B3 BeSe, -2% uniaxial strain along [110]
functional: PBEsol
remark: without LO-TO splitting
ω_max(Γ): 523 cm⁻¹
experimental value: BeSe (F-43m): highest zone-centre phonon = 501 cm⁻¹ (film, Raman scattering)

Cd3SSeTe (P3m1), +3% biaxial strain in the (0001) plane
functional: PBEsol
V/N: 29.9 Å³/atom